DFT results

ordered Sn0.1875Si0.3125Ge0.5 (Pmm2, orthorhombic), substitutional vanadium impurity at the Si site (site 3 of 4), 1 in 10 by LAK (remark: doubtful: the moment doesn't fit the electron count, so bands are partly filled on this k-mesh) => net spin moment of the cell 1.762 μB, largest spin moment on one atom 1.961 μB
Ge2SiN4 (R3m, rhombohedral), substitutional In impurity at the Si site (6-fold site), 1 in 4 by DFT-LDA (remark: doubtful) => net spin moment of the cell 0.486 μB, largest spin moment on one atom 0.079 μB
CdCl2-type CdBr2 (R-3m), sheet, 2 layers by r2SCAN+D3(BJ) => cleavage energy 0.20 J/m2
ordered Sn0.25Si0.25Ge0.5 (P-4m2, tetragonal), substitutional P impurity at the Ge site, 1 in 16 by r2SCAN meta-GGA => lattice constant a 4.119 Å, lattice constant c 5.835 Å, mean distance from the doped site to its 4 nearest neighbours 2.494 Å, change in volume per atom -0.063 %
Pd (Fm-3m), (111) surface, 17.9 Å film by GGA-PBE => surface energy 1.32 J/m2 [expt.: Pd (fcc, Fm-3m): mean surface energy = 2.1 J/m²]
ZrTaB2 (R-3m), Cl substituting for B, 12.5% Cl by RPBE+SOC => density of states within about 0.4 eV of the Fermi level 0.319 states/eV per atom
CoFe7N2 (P4/mmm, tetragonal) by GGA-PBE => calculated band gap 0.00 eV
ordered Sn0.4Si0.6C (R3m, rhombohedral), substitutional Ga impurity at the Si site (site 2 of 3), 1 in 9 by GGA-PBEsol => lattice constant a 3.282 Å, lattice constant c 40.72 Å, change in volume per atom 1.173 %
Th2Ga (I4/mcm, tetragonal) by r2SCAN meta-GGA => lattice constant a 7.539 Å, lattice constant c 5.852 Å, density 10.66 g/cm³, mean distance to the nearest neighbour 3.104 Å, shortest distance between two atoms 2.926 Å [expt.: a = 7.481, c = 5.95 Å (diffraction)]
Ti2Ni2AlSb (R3m, rhombohedral) by GGA-PBEsol => calculated widest gap near the Fermi level 0.513 eV, calculated gap between filled and empty levels 0.513 eV
Rh3Co7Ru2 (P321) by GGA-PBE (remark: doubtful: it includes the strain energy of another functional's geometry) => formation energy 0.13 eV/atom
Zr3SiO8 (P-43m, cubic) by r2SCAN meta-GGA => calculated widest gap near the Fermi level 4.476 eV, calculated gap between filled and empty levels 4.476 eV
La3Ga (Pm-3m) by GGA-PBE => density of states within about 0.2 eV of the Fermi level 1.339 states/eV per atom, mean Fermi velocity 3.141 10⁵ m/s
WMo3N2 (Imm2), (100) surface, 8.4 Å film by RPBE => calculated band gap 0.00 eV
SnSiO4 (Cmmm), (010) surface, 6.4 Å film by GGA-PBEsol => calculated smallest direct gap 1.660 eV
ordered Sn0.125Ge0.875 (Pmm2, orthorhombic), neutral H interstitial defect, 32-atom cell by GGA-PBE => largest shift of a host atom 0.481 Å